Calculated properties

1. Cd3HgSe4 [Amm2]: DFT-PBEsol shear modulus (Hill average) 14.82 GPa, Young's modulus (Hill average) 40.61 GPa, Poisson's ratio (Hill average) 0.370, longitudinal speed of sound in a polycrystal 3.395 km/s, transverse speed of sound in a polycrystal 1.542 km/s, elastic Debye temperature 169.6 K
2. AgInZr₆ [Pm3̄, cubic], neutral Ag-site vacancy, 32-atom supercell, referenced to the pure elements: DFT-r2SCAN formation energy 3.1 eV
3. IrPtSc₂ [Cmmm, orthorhombic], neutral H interstitial defect, 32 atoms/cell: DFT-PBEsol density of states within about 0.4 eV of the Fermi level 0.513 states/eV per atom
4. Au₂Pb₄Sr₃ [C2/m, monoclinic]: DFT-PBEsol calculated band gap 0.0 eV
5. Cs₂Mn₃Se₄ [Ibam, orthorhombic], Fe incorporated on the Mn sublattice (site 1 of 2), substituted fraction x = 1/12: DFT-r2SCAN (remark: not the ground state) substitution energy 1.4 eV
6. orthorhombic tin(II) sulfide [Pnma, orthorhombic], Re incorporated on the Sn sublattice, substituted fraction x = 1/16: DFT-HSE06 substitution energy 3.3 eV
7. face-centered cubic gold: WC density of states within about 0.4 eV of the Fermi level 0.291 states/eV per atom
8. Hf4CN3 [P4/mmm], (110) surface, 4.5 Å film: HSE12s (remark: doubtful) density of states within about 0.2 eV of the Fermi level 0.407 states/eV per atom
9. BeHg₆Te₇ [R3, rhombohedral], Zn incorporated on the Hg sublattice (site 1 of 2), substituted fraction x = 1/12: DFT-PBEsol substitution energy -0.4 eV
10. TaNiP [Pnma], (100) surface, 6.0 Å film: PET-OMat-S (machine-learned potential) surface energy 2.3 J/m2
11. CaMg₆O₈Zn [P4/mmm, tetragonal], neutral O-site vacancy (next to 2 Ca, 2 Mg and 2 Zn), 32 atoms/cell: DFT-HSE06 calculated widest gap near the Fermi level 1.964 eV, calculated gap between filled and empty levels 1.758 eV
12. Ca₂O₈SnTi₂ [C2/m, monoclinic]: rigid-ion Morse (force field) lowest optical phonon at the zone centre (negative if imaginary) 117.6 cm⁻¹
13. (101̄0) AsGa₆P₅ surface [P31m, trigonal], thickness t = 5.8 Å: HISS (remark: doubtful: it includes the strain energy of another functional's geometry) surface energy 0.9 J/m2
14. FeNi₃Pt₄ [I4/mmm, tetragonal]: DFT-PBEsol elastic constant C13 195.4 GPa, elastic constant C33 323.8 GPa, elastic constant C44 135.4 GPa, largest spin moment on one atom 3.109 μB, Poisson's ratio (Hill average) 0.309, longitudinal speed of sound in a polycrystal 4.940 km/s
15. AlB2-type TiB2 [P6/mmm], Li substituting for Ti, 1 in 8: DFT-HSE06 substitution energy 3.8 eV
16. (1 0 1) Al₂Ru₃W surface [P4/mmm, tetragonal], thickness t = 11.4 Å: DFT (LDA) work function 4.2 eV
17. AlAs₃In₃P [Pm, monoclinic]: DFT-HSE06 calculated widest gap near the Fermi level 1.067 eV, calculated gap between filled and empty levels 1.067 eV
18. Ga₂InLa₄ [R3̄m, rhombohedral]: mBEEF density of states within about 0.2 eV of the Fermi level 1.021 states/eV per atom
19. Mn3Sn2 [R-3m]: DFT-PBEsol (remark: not the ground state) density of states within about 0.2 eV of the Fermi level 1.084 states/eV per atom, spin polarisation near the Fermi level 38.94 %, shear modulus (Hill average) 50.29 GPa, Young's modulus (Hill average) 132.3 GPa, elastic constant C11 217.8 GPa, elastic constant C12 102.2 GPa
20. AlGa₅N₃P₃ [Cm, monoclinic], neutral Ga-site vacancy (next to 1 N), 36-atom supercell, referenced to the pure elements: r2SCAN+rVV10 formation energy 3.6 eV
21. CuHfMgZn [F4̄3m, cubic]: DFT-PBEsol density of states within about 0.2 eV of the Fermi level 0.399 states/eV per atom, mean Fermi velocity 6.274 10⁵ m/s, shear modulus (Hill average) 54.95 GPa, Young's modulus (Hill average) 140.5 GPa, elastic constant C11 149.5 GPa, elastic constant C12 84.03 GPa
22. Ge₂N₄Si [I4̄2d, tetragonal], Al incorporated on the Ge sublattice, 25% Al doping: DFT-HSE06 calculated widest gap near the Fermi level 3.503 eV, calculated gap between filled and empty levels 0.000 eV, net spin moment of the cell 1 μB, largest spin moment on one atom 0.135 μB
23. (1 1 0) CdPb₂SeTe₂ surface [C2/m, monoclinic], thickness t = 8.3 Å: TPSS (remark: doubtful: it includes the strain energy of another functional's geometry) surface energy 0.2 J/m2
24. Fe₈MgSc₃ [R3m, rhombohedral], neutral Sc-site vacancy (next to 12 Fe, 3 Mg and 1 Sc), 36 atoms/cell: DFT-PBEsol density of states within about 0.4 eV of the Fermi level 0.942 states/eV per atom, spin polarisation near the Fermi level -8.55 %, net spin moment of the cell 33.29 μB, largest spin moment on one atom 1.708 μB
25. NiSiTi [P6̄2m, hexagonal]: DFT-PBEsol volume 13 Å³/atom; vs measured: NiSiTi (Pnma): volume 13.19 Å³/atom (diffraction)
26. Bi₂STe₂ [P1̄, triclinic], neutral antisite Te on the Bi sublattice (6-fold site), 30-atom supercell, referenced to the pure elements: MACE-MPA-0 (machine-learned potential) formation energy 0.9 eV
27. (1 1 0) Al₂La₃Mg surface [P4/mmm, tetragonal], thickness t = 10.6 Å: rev-vdW-DF2 density of states within about 0.2 eV of the Fermi level 1.002 states/eV per atom
28. Co4AlSi3Ge4 [I-42m]: DFT-r2SCAN calculated band gap 0.0 eV
29. (1 0 0) AlBaSi₂Zn surface [I4̄m2, tetragonal], thickness t = 4.4 Å: HSEsol work function 3.3 eV
30. SSe₃Sn₂ [R3̄m, rhombohedral], 2D slab, 1-layer slab: HSE06+D3 electron affinity 5.1 eV
31. ZnO2 [Pa-3], Sc substituting for Zn, 1 in 16: MS-PBEl net spin moment of the cell 1 μB, largest spin moment on one atom 0.150 μB
32. MoO₁₂W₄ [I4/mmm, tetragonal], neutral W-site vacancy, 34-atom supercell, referenced to the pure elements: DFT-HSE06 (remark: doubtful: it includes the strain energy of another functional's geometry) formation energy -2.9 eV